DFT results

cubic BZO (space group #221) by HSE06 -> calculated least direct gap 4.97 eV, calculated band gap with spin-orbit coupling 4.66 eV [lab value: smallest direct gap = 4.89 eV (cubic perovskite, UV-visible transmittance), band gap = 5.3 eV (cubic perovskite)]
CsRbGeCl6 (space group #216) by the Bethe-Salpeter equation (on r2SCAN's bands) -> binding energy of the lowest singlet exciton by the Bethe-Salpeter equation 1.281 eV, height of the first bright exciton above the lowest singlet 589 meV, separation of the lowest singlet from the first that isn't dark 589 meV, total oscillator strength of the first bright exciton 0.67 per nm³, best-polarised oscillator strength of the first bright exciton 0.7 per nm³, height of the lowest singlet exciton above the lowest triplet 234.2 meV
ZrNi2Al4Si (space group #139) by r2SCAN+rVV10 -> density 5.08 g/cm³, energy above competing phases 61 meV/atom, cohesive energy 5.04 eV/atom, states at Fermi level 0.25 per eV per atom
Cs2TlAs7(001) (space group #19) by r2SCAN+rVV10 (remark: perhaps lowered by a distortion) -> surface energy 0.27 J/m²
CuBe4Al (space group F-43m) by PBEsol -> phonon-limited resistivity at 300 K along the best direction 9.81 μΩ cm, ratio of the highest to the lowest resistivity by direction 1.00, phonon-limited resistivity at 77 K by Ziman's formula 0.63 μΩ cm, rise of the phonon-limited resistivity with temperature at 300 K 0.494 % per K, Drude lifetime of the electrons at 300 K 25.2 fs, plasma energy in PBEsol 4.45 eV
Ti5Si3 (pentatitanium trisilicide) (space group #140) by PBEsol -> formation energy -0.81 eV per atom [lab value: Ti5Si3 (P63/mcm): formation enthalpy = -0.753 eV/atom (298 K)]
2H-tungsten telluride, temperature: 300 by r2SCAN+D4 -> lattice thermal conductivity in its best direction at 300 K by the Boltzmann equation in r2SCAN 23.92 W/(m K), mean lattice thermal conductivity with one isotope of each element at 300 K by the Boltzmann equation in r2SCAN 16.88 W/(m K), share of the heat-carrying phonons' scattering that is by four-phonon collisions at 300 K by the Boltzmann equation in r2SCAN 3.6 %, free path beyond which half of the heat is carried at 300 K by the Boltzmann equation in r2SCAN 112.0 nm, lattice thermal conductivity along a at 300 K by the Boltzmann equation in r2SCAN 23.92 W/(m K), lattice thermal conductivity along b at 300 K by the Boltzmann equation in r2SCAN 23.92 W/(m K)
BaBe8As2P4 (space group #71), temperature: 300 by Boltzmann equation in the hybrid HSE06 -> mean lattice thermal conductivity at 300 K by the Boltzmann equation in HSE06 7.87 W/(m K), lattice thermal conductivity in its worst direction at 300 K by the Boltzmann equation in HSE06 2.21 W/(m K), ratio of the best direction's lattice thermal conductivity to the worst's at 300 K by the Boltzmann equation in HSE06 4.92, mean width of the phonons, as a share of their frequency, at 300 K by the Boltzmann equation in HSE06 1.55 %, share of the lattice thermal conductivity that is tunnelling between modes at 300 K by the Boltzmann equation in HSE06 3.53 %